Computed values

According to GGA-PBEsol, Sr2PN (Cm) has a cell volume per atom of 25.5 Å3/atom.

At the HSE06+D3(BJ) level, Cr3S2 (I4/mmm) shows a cell volume per atom of 12.7 Å3/atom.

At the GGA-PBEsol level, griceite (LiF) shows a cell volume per atom of 8.0 Å3/atom. Experimentally, it has a volume of 8.17 Å³/atom (diffraction).

According to AM05, NaHClBr (Cm) has a cell volume per atom of 27.1 Å3/atom.